DFT results

At the r2SCAN level, Pb3As2O8 in C2, No. 5 shows an effective mass of electrons of 1.22 m_e. According to PBE, Sr2Cd4TlIn in R-3m has an average DOS within approximately ±0.2 eV of the Fermi level of 0.393 states/eV per atom. According to r2SCAN, Fe in Fm-3m, No. 225 (remark: doubtful) has an average DOS within approximately ±0.2 eV of the Fermi level of 1.590 states/eV per atom, an average electron speed at the Fermi level of 3.802 10⁵ m/s, a modulus of rigidity (Hill average) of 187.3 GPa, a Young's modulus (Voigt–Reuss–Hill average) of 468.9 GPa, a single-crystal elastic constant C11 of 458.0 GPa and a single-crystal elastic constant C12 of 243.7 GPa. When Fe (bcc, Im-3m) is measured, the Young's modulus is 211.4 GPa. When Fe (α, Im-3m) is measured, the shear modulus is 82 GPa (293 K). At the LDA level, HfTa2Nb2C5 in Imm2, No. 44 ((001)-plane biaxial strain: +1%) shows a computed band gap Eg of 0.00 eV. At the r2SCAN level, Be2YN2Cl in P-6m2, No. 187 (in the Be2ScN2Cl lattice) shows a computed band gap Eg of 1.01 eV. At the PBE level, cubic Ba2BiSbO6 (+2% strain along the [111] axis, no transverse cell relaxation) shows a harmonic average of the effective mass of holes over crystal directions of 0.716 m_e, an E_strain of 3.129 meV atom⁻¹ and a uniaxial tensile stress (negative in compression) of 3.242 GPa. At the HSE06 level, Hg3SnS2Te2 in P4/mmm, No. 123 shows a computed band gap Eg of 0.00 eV. According to PBEsol, a 2D sheet of HfTaSSe3 (biaxially strained in plane by +1.6%) (remark: doubtful) has an electron work function of 5.01 eV. According to PBEsol, CuMnSb in I-4m2, No. 119 ((110)-plane biaxial strain: +2.25%) has an a of 4.233 Å, a c lattice constant of 6.072 Å, a volumetric mass density of 7.341 g/cc, an average nearest-neighbour interatomic distance of 2.605 Å, a smallest first-neighbour distance of copper of 2.605 Å and a first-shell Cu bond distance (max.) of 2.605 Å. According to r2SCAN, ordered In0.25Ga0.75P in P3m1, No. 156 has a modulus of rigidity (Hill average) of 48.77 GPa, a Young's modulus (Voigt–Reuss–Hill average) of 121.7 GPa, a single-crystal elastic constant C11 of 149.3 GPa, a single-crystal elastic constant C12 of 50.36 GPa and a single-crystal elastic constant C13 of 35.55 GPa. At the revPBE level, α-quartz GeO2 in P3221 (remark: doubtful) shows a harmonic average of the effective mass of holes over crystal directions of 4.798 m_e. At the PBEsol level, MnCoNi in P3m1, No. 156 (remark: doubtful) shows a ρλ perpendicular to the c-axis of 3.493 10⁻¹⁶ Ω m² and a ρλ along the c-axis of 6.604 10⁻¹⁶ Ω m². According to SevenNet-0 (machine-learned potential), TiSn3Te8 in R-3m, No. 166 has a single-crystal elastic constant C44 of 2.34 GPa, a νH of 0.372, an aggregate compressional wave velocity VP of 1.649 km/s, a transverse acoustic velocity vT in polycrystalline form of 0.744 km/s and a ΘD (elastic) of 77.45 K. According to GLLB-SC, SnGeSeTe in Pmn21 has a harmonic average of the effective mass of holes over crystal directions of 0.229 m_e. According to PBE, Nb6FeCo6Zn16 in Fm-3m, No. 225 has an a of 11.80 Å. At the r²SCAN+rVV10 level, TiSi2C3 in Imm2, No. 44 shows an average DOS within approximately ±0.2 eV of the Fermi level of 0.395 states/eV per atom. At the WC level, PbSn4Te5 in I4/mmm (remark: doubtful: the gap is so narrow that the bands may be crossed or inverted) shows a computed smallest direct gap of 0.098 eV. At the EAM (force field) level, Zr2Ti2CoPt in C2/m, No. 12 ((100)-plane biaxial strain: -1%) shows an atomic volume of 17.5 Å^3/atom. According to PBEsol+U, CdZn5S6 in P3m1 has an effective mass of electrons of 0.17 m_e. According to PBEsol, ordered Sn0.375Ge0.625 in P3m1, No. 156 ((0001)-plane biaxial strain: +1%) has an E_strain of 1.801 meV atom⁻¹ and a direction-averaged in-plane stress σip (positive for tension) of 1.208 GPa. According to PBEsol, a 2D sheet of NbZrS2Te2 (biaxially strained in plane by +2.4%) has an average DOS within approximately ±0.2 eV of the Fermi level of 0.624 states/eV per atom, an E_strain of 9.259 meV atom⁻¹ and an avg. in-plane σ2D (tension > 0) of 1.649 N/m. According to r2SCAN, Rh2Bi in Fm-3m, No. 225 has a bulk modulus of 148 GPa. According to r2SCAN, ordered Sn0.25Ge0.75Se in C2/m, No. 12 ((001)-plane biaxial strain: -1%) has an a of 13.27 Å, a unit-cell parameter b of 3.995 Å, a c lattice constant of 7.132 Å, a volumetric mass density of 5.838 g/cc, an average nearest-neighbour interatomic distance of 2.745 Å and a smallest first-neighbour distance of tin of 2.935 Å. At the r2SCAN level, TaNS in P21/c, No. 14 shows a formation energy from the elements of -1.04 eV atom⁻¹. At the r2SCAN level, Ca3LaGe8 in P-4m2 (+0.5% biaxial strain in the (100) plane) (remark: doubtful) shows a strain perpendicular to the (100) plane of -0.936 %. According to PBEsol, Cd6S3Se2Te in Cm, No. 8 (ε_[001] = -1%, uniaxial) has a first-shell Se bond distance (max.) of 2.653 Å and an average lateral strain of 0.381 %. At the PBEsol level, alpha-quartz SiO2 in P3221, No. 154 ((0001)-plane biaxial strain: +1%) shows an a of 4.998 Å, a c lattice constant of 5.434 Å, a volumetric mass density of 2.547 g/cc, an average nearest-neighbour interatomic distance of 1.621 Å, a smallest first-neighbour distance of silicon of 1.621 Å and a first-shell Si bond distance (max.) of 1.624 Å. In the lab, unstrained SiO2 (alpha-quartz, P3121) shows a = 4.913, c = 5.405 Å (powder XRD). In the lab, unstrained SiO2 (α-quartz, P3221) shows a density of 2.648 g/cm³ (calculated from cell). According to PET-OMAD-S (machine-learned potential), a sheet of MoSe2 (+3% biaxial strain in its plane) (remark: without LO-TO splitting) has a highest phonon wavenumber at q = 0 (without LO–TO splitting) of 342 1/cm. According to rSCAN, wurtzite SiC has an effective mass of electrons of 0.35 m_e. In experiments on SiC (phase not stated), the electron mass is 0.6 m_e. According to PET-OMat-S+D3(BJ) (machine-learned potential), MoSeTe in P3m1, No. 156 ((0001)-plane biaxial strain: -0.75%) has an E_strain of 1.420 meV atom⁻¹ and a direction-averaged in-plane stress σip (positive for tension) of -1.412 GPa. According to PBE+U, Rb2NaMnF6 in I4/mmm, No. 139 has a net magnetic moment μ of 0.40 Bohr magnetons per atom. According to r2SCAN, CsRbSn2Br6 in P4/mmm (+3% biaxial strain in the (100) plane) has a c lattice constant of 24.03 Å, a volumetric mass density of 3.722 g/cc, an average nearest-neighbour interatomic distance of 3.170 Å, a smallest first-neighbour distance of bromine of 2.892 Å, a first-shell Br bond distance (max.) of 3.068 Å and a strain perpendicular to the (100) plane of -0.796 %.